According to vdW-DF3-opt1, eta-AuSn$_4$ (space group Ccce, no. 68) (+4.5% shear deformation between [010] and [001]) has a theoretical band gap of 0.00 eV.

According to HSE, the barium strontium gallium oxide BaSrGa$_4$O$_8$ (space group P1, no. 1) has a theoretical band gap of 4.78 eV.

At the rev-vdW-DF2 level, Ge$_2$Si$_3$C$_7$ (space group Amm2, no. 38) (at 2 gigapascals) shows a theoretical band gap of 0.00 eV.

According to WC, the scandium platinum antimonide ScPt$_5$Sb (space group P4/mmm, no. 123) (at 4.5 gigapascals) has a theoretical band gap of 0.00 eV.

At the HSE level, La2Pd4GaAl3 (space group P-4m2) shows a theoretical band gap of 0.00 eV.

According to r2SCAN+D3(BJ), VSeS (space group Pm, no. 6) (FM) has a theoretical band gap of 0.00 eV.

According to HSE, intermetallic CaYCo$_2$Ga (space group Imm2, no. 44) has a theoretical band gap of 0.00 eV.

At the HSE level, YSbO$_4$ (space group I4$_1$/amd, no. 141) shows a theoretical band gap of 4.27 eV.

According to RS-DDH, RbSeO$_4$ (space group P$\bar{1}$, no. 2) (with the lattice vectors of KSeO$_4$) has a theoretical band gap of 7.48 eV.

According to vdW-DF3-opt1, Mo$_2$Re$_2$S$_7$Te (space group Pm, no. 6) has a theoretical band gap of 0.00 eV.

According to HSE, Na$_2$LiSbSe$_4$ (space group I$\bar{4}$, no. 82) (with the lattice vectors of Na$_2$LiPSe$_4$) has a theoretical band gap of 2.25 eV.

At the rVV10 level, mitrofanovite Pt3Te4 (space group R-3m) shows a theoretical band gap of 0.00 eV. In the lab, it shows a band gap of 0 eV (trigonal layered mitrofanovite, metallic, no gap).

At the HSE12s level, the hafnium manganese cadmium carbide Hf$_2$MnCdC (space group P4/mmm, no. 123) shows a theoretical band gap of 0.00 eV.

According to GGA-PBEsol, YNi4B (space group P6/mmm) (at 2.5 GPa) has a theoretical band gap of 0.00 eV. In the lab, YNi4B (P6/mmm) at ambient pressure shows a band gap of 0 eV (a metal, no gap).

At the HSE level, intermetallic La$_2$AgGa (space group Fm$\bar{3}$m, no. 225) shows a theoretical band gap of 0.00 eV.

According to GGA-PBEsol, CuGeF$_6$ (space group R$\bar{3}$, no. 148) has a theoretical band gap of 0.00 eV.